Computed values

In2GaTe2Se (space group P-3m1), (11-20) biaxial strain, ε = -1.5% by LDA => mean atomic volume 24.7 A^3/atom
TiMo5Pt2 (space group P-4m2) by HSE06 => density of electronic states g(E) within roughly 0.2 eV on either side of the Fermi level 0.787 states/eV per atom
digallium pentatelluride (Ga2Te5) (space group I4/m), +1.5% uniaxial strain parallel to [100] by HSE06 => min. optical phonon freq. at Γ (imag. as negative) 63.62 cm-1
FeCoNi2 (space group P4/mmm) by HSE06 => net magnetization 1.61 μB per atom
diniobium carbide (Nb2C) (space group P-3m1) by r2SCAN => min. optical phonon freq. at Γ (imag. as negative) 154.5 cm-1
Cu2InGaTe4 (space group I-4), +2.25% biaxial strain in the (110) plane by r2SCAN => mean atomic volume 29.7 A^3/atom
Ni2AuSn2 (space group P3m1), under 3 GPa by r2SCAN => lattice parameter a 4.256 Å, unit cell dimension c 5.273 Å, ρ 11.07 g/cm^3, ⟨dNN⟩ 2.561 Å, min. Ni–1NN distance 2.484 Å, largest Ni–ligand distance in the first coordination shell 2.802 Å
Mg3HgO4 (space group C2/m) by mBJ => direction-averaged hole mass mh (harmonic mean) 1.380 m0
Li4AuI2Cl (space group P2/m) by r²SCAN+D3(BJ)-ATM+SOC (remark: doubtful) => direction-averaged hole mass mh (harmonic mean) 0.559 m0
CdZn4S2Te3 (space group R3m) by r2SCAN (remark: without LO-TO splitting) => maximum zone-center phonon frequency (no LO-TO splitting) 322 cm-1
ZnSc2SSe3 (space group P1) by PET-OMat-S (machine-learned potential) => G_VRH 9.28 GPa, E_Hill 24.66 GPa, highest zone-center phonon frequency of the computed cell 324.8 cm-1, Poisson's ratio (Hill) 0.329, vL (polycrystal) 3.176 km/s, transverse sound velocity vt of the polycrystalline aggregate 1.605 km/s
FeCuB2 (space group Imm2) by PBEsol => transverse sound velocity vt of the polycrystalline aggregate 2.964 km/s, elastic-constant Debye temperature TD 480.7 K
NiPt3 (space group Pmmm) by PBEsol => mean atomic volume 14.0 A^3/atom
HfSnSe2Te2 (space group P-3m1) by SCAN+rVV10 => E_form -0.71 eV per atom
MgZnO2 (space group P-4m2), (001) biaxial strain, ε = -1% by r2SCAN => mean atomic volume 11.8 A^3/atom
KMg4As3 (space group P4/mmm) by PBEsol => mean atomic volume 25.1 A^3/atom
TiAg2In (space group Fm-3m) by LDA (VWN) => calculated band gap Eg 0.00 eV
Fr2CdH4 (space group I4/mmm), shear strain of +3.6% between the [001] and [110] directions by PET-MAD-S 1.6+D3(BJ) (machine-learned potential) (remark: doubtful: it relaxed to a cell whose proportions differ from the given one's by over 8%) => strain energy per atom 3.121 meV per atom, σ_shear 0.634 GPa
ZnC4H4Se4 (space group C2) by r²SCAN+D3(BJ)-ATM (remark: doubtful) => direction-averaged hole mass mh (harmonic mean) 2.277 m0
silicon disulfide (SiS2) (space group Pna21) by HSE06 => mean atomic volume 22.4 A^3/atom [measured: SiS2 (I-42d): volume 21.34 Å³/atom (diffraction)]
BClBrI (space group P21/m), under 1 GPa by HSE06+D3 (remark: without LO-TO splitting) => maximum zone-center phonon frequency (no LO-TO splitting) 907 cm-1
In2AlAs2Sb (space group P3m1) by MACE-MPA-0 (machine-learned potential) => mean atomic volume 29.6 A^3/atom
Ga2AlBN4 (space group P3m1) by r2SCAN => direction-averaged hole mass mh (harmonic mean) 0.624 m0
HfV3C2N2 (space group P3m1), fixed HfTa3C2N2 cell by r²SCAN-L => calculated band gap Eg 0.00 eV